{"formula": "hexagonal AuFeP", "sg": "P-62m", "xc": "DFT (LDA)", "remark": "doubtful: it includes the strain energy of another functional's geometry", "formation energy [eV/atom]": 0.35}
{"formula": "monoclinic AlGaPSb", "sg": "Pm", "xc": "DFT (LDA)", "formation energy [eV/atom]": -0.27}
{"formula": "wurtzite magnesium selenide", "case": "[0001]–[11-20] shear strain: +5.4%", "xc": "GW (G0W0@PBE)", "calculated smallest direct gap [eV]": 4.040, "experiment": "unstrained MgSe (zincblende, F-43m): band gap 4.0 eV"}
{"formula": "orthorhombic ordered Sn0.5Ge0.5S", "sg": "Pmn2_1", "case": "[001]–[100] shear strain: +5.4%", "xc": "PBEsol0", "calculated smallest direct gap [eV]": 2.188}
{"formula": "trigonal WMoSSe3", "sg": "P3m1", "xc": "GFN1-xTB (tight binding)", "remark": "doubtful: it relaxed to a cell whose proportions differ from the given one's by over 8%", "calculated band gap [eV]": 0.85}
{"formula": "orthorhombic Ba2PbTiO6", "sg": "Pmm2", "case": "uniaxial ε_[100] = -3.6%, ε_⊥ = 0", "xc": "DFT-r2SCAN", "mean electron effective mass [m_e]": 0.28}
{"formula": "monoclinic TaWGa6", "sg": "C2/m", "xc": "SevenNet-l3i5 (machine-learned potential)", "shear modulus (Hill average) [GPa]": 19.29, "Young's modulus (Hill average) [GPa]": 55.32, "Poisson's ratio (Hill average)": 0.434, "longitudinal speed of sound in a polycrystal [km/s]": 3.971, "transverse speed of sound in a polycrystal [km/s]": 1.357, "elastic Debye temperature [K]": 184.2}
{"formula": "trigonal Ge2VSbTe5", "sg": "P3m1", "case": "uniaxial strain ∥ [11-20]: -0.5%", "xc": "rev-vdW-DF2", "net magnetic moment [μB/atom]": 0.23}
{"formula": "hcp iron", "case": "[1-100]–[11-20] shear strain: +1.12%", "xc": "DFT-r2SCAN", "calculated band gap [eV]": 0.00, "experiment": "unstrained Fe (phase not stated): band gap 0 eV (a metal, no gap)"}
{"formula": "trigonal GaAlNP", "sg": "P3m1", "case": "using the GaAlNAs cell parameters", "xc": "DFT-PBE", "mean distance to the nearest neighbour [Å]": 2.124, "mean distance from the P site to its 4 nearest neighbours [Å]": 2.349}
{"formula": "rhombohedral Na2BiSbO6", "sg": "R3", "case": "(0001) plane strained biaxially by -0.5%", "xc": "DFT-r2SCAN", "energy relative to the unstrained cell [meV/atom]": 0.630, "mean in-plane stress, positive in tension [GPa]": -1.345}
{"formula": "tetragonal WGeSi", "sg": "I4mm", "xc": "PET-MAD-S 1.6 (machine-learned potential)", "elastic constant C44 [GPa]": 153.7}
{"formula": "germanium disulfide (GeS2)", "case": "two-dimensional structure, uniaxial ΔL/L_0 = -1.5% along the in-plane direction orthogonal to a shortest lattice vector", "xc": "HSE06@PBE", "electron affinity [eV]": 3.62}
{"formula": "cubic NdNi3C", "sg": "Pm-3m", "case": "external pressure of 4.5 GPa", "xc": "SevenNet-l3i5 (machine-learned potential)", "volume [Å³/atom]": 12.5}
{"formula": "hexagonal sodium antimonide", "sg": "P6_3/mmc", "case": "(11-20) plane strained biaxially by -1.2%", "xc": "DFT-PBEsol", "volume [Å³/atom]": 28.2, "experiment": "unstrained Na3Sb (P63/mmc): volume 29.48 Å³/atom (diffraction)"}
{"formula": "Mg2ZnO3", "sg": "P-3m1", "case": "+3% biaxial strain in the (0001) plane", "xc": "revTPSS", "energy relative to the unstrained cell [meV/atom]": 16.22, "mean in-plane stress, positive in tension [GPa]": 9.820}